Simulation summary

Within r²SCAN, Pd2NiPt6Co3 (P-1) is found to have a volume per atom of 14.1 Å^3/atom.
Al6RhTi (P4/mmm) was studied in rSCAN (remark: doubtful: it includes the strain energy of another functional's geometry), where its formation energy equals -0.47 eV atom⁻¹.
Within HSE06, Ca2SrS3 (P-3m1) (on the lattice of SrCa2Se3) is found to have a calculated minimum direct band gap of 4.211 eV.
Ni5Nb (P-62m) was studied in vdW-DF-cx, where its calculated band gap equals 0.00 eV.
CuAuSc2 (Fm-3m) was studied in AM05, where its formation energy equals -0.52 eV atom⁻¹.
Within r²SCAN, VRbTe3 (C222_1) (on the lattice of CsVTe3) (remark: without LO-TO splitting) is found to have a highest-frequency Γ mode without LO–TO splitting of 298 cm⁻¹.
Within PET-MAD-S 1.6 (machine-learned potential), SiGe (P63mc) (+1% biaxial strain in the (10-10) plane, other dimensions held) (remark: without LO-TO splitting) is found to have a highest-frequency Γ mode without LO–TO splitting of 402 cm⁻¹. In experiments on Si0.5Ge0.5 (diamond-type random alloy, Fd-3m), the highest zone-centre phonon is 490 cm⁻¹ (film, 300 K, Raman scattering).
Within r²SCAN, Sn4Ge7Si (P3m1) (-2% biaxial strain in the (0001) plane) is found to have a relative change in the (0001) interplanar spacing of 0.882 %.
2H-TaS2 (P63/mmc) was studied in r2SCAN+D3(BJ), where its a-axis length equals 3.320 Å, its lattice parameter c equals 12.11 Å, its density equals 7.044 g/cm3, its average nearest-neighbour interatomic distance equals 2.466 Å, its minimum first-shell distance around S equals 2.466 Å and its largest S–ligand distance in the first coordination shell equals 2.466 Å. In experiments on TaS2 (P63/mmc), a = 3.315, c = 12.06 Å (powder XRD) and the density is 6.86 g/cm³ (hexagonal).
SnSe2 (Fd-3m) was studied in DD-r2SCANH, where its calculated band gap equals 1.33 eV. Experimentally, SnSe2 (CdI2 type, P-3m1) has a band gap of 1.03 eV (single crystal, 77 K, indirect, forbidden transitions, phonon energy ignored, optical absorption edge).
Within r²SCAN, NiIrSrBaO6 (F-43m) (remark: doubtful) is found to have a directional harmonic mean hole mass ⟨1/mh*⟩⁻¹ of 1.922 mₑ.
BaRbSb (F-43m) was studied in HSE06 (remark: doubtful), where its directional harmonic mean hole mass ⟨1/mh*⟩⁻¹ equals 1.065 mₑ.